DFT (PBEsol) predicts that TiSi6C7 [R3m, rhombohedral] has a heat of formation of -0.21 eV atom⁻¹.
RPA@r2SCAN gives the barium ruthenium cadmium hydride BaRuCdH6 [Cm, monoclinic] a heat of formation of -0.25 eV atom⁻¹.
r2SCAN meta-GGA gives the Mo-Cu compound Mo3Cu [Cmmm, orthorhombic] a heat of formation of 0.16 eV atom⁻¹.
HSE06 hybrid DFT predicts that AlGaAsSb [P3m1, trigonal] (remark: doubtful: it includes the strain energy of another functional's geometry) has a heat of formation of -0.37 eV atom⁻¹.
HSE06 hybrid DFT gives SnGe3 [R-3m] a heat of formation of 0.05 eV atom⁻¹.
rSCAN gives the Ti-W-Zn compound Ti3W2Zn [Cmmm, orthorhombic] (remark: doubtful: it includes the strain energy of another functional's geometry) a heat of formation of -0.04 eV atom⁻¹.
SevenNet-l3i5+D3(BJ) (machine-learned potential) predicts that GaIn4P2Sb3 [R3m, rhombohedral] has a heat of formation of -0.08 eV atom⁻¹.
DFT-LDA predicts that the Nb-Ni-Cu compound NbNi2Cu [I4/mmm, tetragonal] has a heat of formation of -0.16 eV atom⁻¹.
HSE06 hybrid DFT predicts that the V-Ni compound VNi5 [Cmmm, orthorhombic] has a heat of formation of 0.01 eV atom⁻¹.
BEEF-vdW gives the zirconium molybdenum selenide ZrMoSe4 [P-6m2, hexagonal] a heat of formation of -0.84 eV atom⁻¹.
rVV10 gives Bi3S3Te2 [I4/mmm, tetragonal] a heat of formation of -0.13 eV atom⁻¹.
r2SCAN meta-GGA predicts that the barium strontium hafnium oxide BaSrHf2O6 [Imm2, orthorhombic] has a heat of formation of -3.64 eV atom⁻¹.
OFR2 gives the Ti-Ag-Al compound TiAgAl2 [P4/mmm, tetragonal] a heat of formation of -0.27 eV atom⁻¹.
PET-OMAD-S (machine-learned potential) gives the tungsten vanadium silicide WVSi2 [P4mm, tetragonal] a heat of formation of -0.39 eV atom⁻¹.
DFT-LDA predicts that D019 Mg3Y (remark: doubtful: it includes the strain energy of another functional's geometry) has a heat of formation of -0.08 eV atom⁻¹.
DFT (PBEsol) predicts that VTaCB [P-6m2] has a heat of formation of -0.17 eV atom⁻¹.
DFT (PBEsol) predicts that the cadmium scandium oxide CdSc2O4 [P-42m, tetragonal] has a heat of formation of -2.61 eV atom⁻¹.
rVV10 gives NiS6F2 [C2/m, monoclinic] a heat of formation of -0.61 eV atom⁻¹.
r2SCAN-L predicts that HfTi2Pt9 [P-3m1] (remark: doubtful: it includes the strain energy of another functional's geometry) has a heat of formation of -0.90 eV atom⁻¹.
PET-OMAD-S (machine-learned potential) predicts that the rubidium scandium gallium bromide Rb2ScGaBr6 [R-3, rhombohedral] has a heat of formation of -1.63 eV atom⁻¹.
optB88-vdW predicts that the Ti-Ru compound Ti2Ru [I4/mmm, tetragonal] (remark: doubtful: it includes the strain energy of another functional's geometry) has a heat of formation of -0.54 eV atom⁻¹.
r2SCAN meta-GGA predicts that Na2SCl4IBr [I4] has a heat of formation of -0.95 eV atom⁻¹.
MACE-MPA-0 (machine-learned potential) gives Cu2SnS3 [Cmc21] a heat of formation of -0.33 eV atom⁻¹. In the lab, Cu2SnS3 (Cc) shows a formation enthalpy of -264 kJ/mol, or -0.456 eV per atom (from its formation enthalpy from sulphides).
r2SCAN meta-GGA predicts that Zn7MgS5Se3 [P3m1, trigonal] has a heat of formation of -0.99 eV atom⁻¹.
LAK gives the strontium zinc aluminum silicide SrZn2AlSi [I4mm, tetragonal] (remark: doubtful: it includes the strain energy of another functional's geometry) a heat of formation of -0.28 eV atom⁻¹.
r2SCAN meta-GGA gives the Hf-Rh-Ga compound Hf4RhGa [P4/mmm, tetragonal] a heat of formation of -0.51 eV atom⁻¹.
PET-OMAD-S (machine-learned potential) predicts that the Ta-Rh compound TaRh [P4/nmm, tetragonal] has a heat of formation of -0.41 eV atom⁻¹.
DFT-LDA gives Zn7S2Te5 [R3m, rhombohedral] a heat of formation of -0.51 eV atom⁻¹.
r2SCAN meta-GGA predicts that the strontium magnesium zinc germanide SrMgZn2Ge2 [P-3m1, trigonal] has a heat of formation of -0.38 eV atom⁻¹.
DFT-LDA predicts that the cerium tin oxide CeSnO4 [P4/mmm, tetragonal] ((1,1) superlattice) has a heat of formation of -2.75 eV atom⁻¹.
PET-MAD-S 1.6 (machine-learned potential) gives the cesium gold silver arsenide Cs4AuAgAs2 [C2/m, monoclinic] a heat of formation of -0.55 eV atom⁻¹.
r2SCAN meta-GGA predicts that the Sc-Pd-Mg compound Sc3Pd2Mg [P4/mmm, tetragonal] has a heat of formation of -0.64 eV atom⁻¹.